Task: estimate the LDA result for Rb₂CaZn₂Se₄ [C2/m, no. 12] (remark: doubtful: it includes the strain energy of another functional's geometry).
Answer: heat of formation -1.19 eV atom⁻¹

Q: What does HSE give for K₄SnPbSe₂Te₂ [Pm, no. 6]?
A: The calculated bandgap energy is 1.40 eV.

Q: What does r²SCAN give for the (112̄0) facet of PbSnSSe [R3m, no. 160] (4.2 Å slab) (remark: doubtful: the cells may differ in a second way, such as a distortion that only some of them made, so their differences needn't come from the stated change)?
A: The valence band maximum below the vacuum level is 4.77 eV.

Task: estimate the GGA-PBEsol result for the (112̄0) facet of FrRuF₆ [R3̄m, no. 166] (8.1 Å slab).
Answer: valence band maximum below the vacuum level 7.51 eV

Task: estimate the r²SCAN+SOC result for the neutral Sb vacancy in ScAg₂Sb [P4/mmm, no. 123] (32-atom supercell, elemental reference states) (remark: doubtful: it includes the strain energy of another functional's geometry).
Answer: energy of formation 2.48 eV

Q: What does PET-OMat-S (machine-learned potential) give for Au₃Cu₂Zn₃ [P6̄2m, no. 189]?
A: The compression modulus is 110 GPa.

Q: What does HSE12s give for the (112̄0) facet of Co₂Pd₂Ni [R3m, no. 160] (7.8 Å slab) (remark: doubtful: the run may have ended in a false, metastable or unconverged electronic or spin state)?
A: The total magnetic moment per atom is 1.12 μ_B/atom.

Q: What does r²SCAN give for Tc substituting for Re in K₄Re₂OCl₁₀ [Fmmm, no. 69] (substitution level 1/4) (remark: not the ground state; doubtful: the cells may be in different spin or electronic states, so their differences needn't come from the stated change)?
A: The calculated largest E_g near the Fermi energy is 0.656 eV and the calculated HOMO-LUMO energy gap ΔE_HL is 0.656 eV.

Q: What does HISS give for the (100) facet of UPS [P4/nmm, no. 129] (9.3 Å slab)?
A: The calculated bandgap energy is 0.00 eV.
In experiments on bulk UPS (P4/nmm), the band gap is 0 eV (a metal, no gap).

Q: What does vdW-DF-cx give for CsMgInAs₂ [C2/m, no. 12] (remark: doubtful: it includes the strain energy of another functional's geometry)?
A: The heat of formation is -0.50 eV atom⁻¹.

Q: What does HSE give for the (110) surface of TaNbCo [Fmmm] (4.3 Å film)?
A: The WF is 4.06 eV.

Task: estimate the HSE result for Cr substituting for Mo (site 1 of 2) in δ-molybdenum mononitride [P6₃mc, no. 186] (substitution level 1/16).
Answer: near-Fermi-level density of states (DOS, window half-width ≈ 0.4 eV) 0.269 states/eV per atom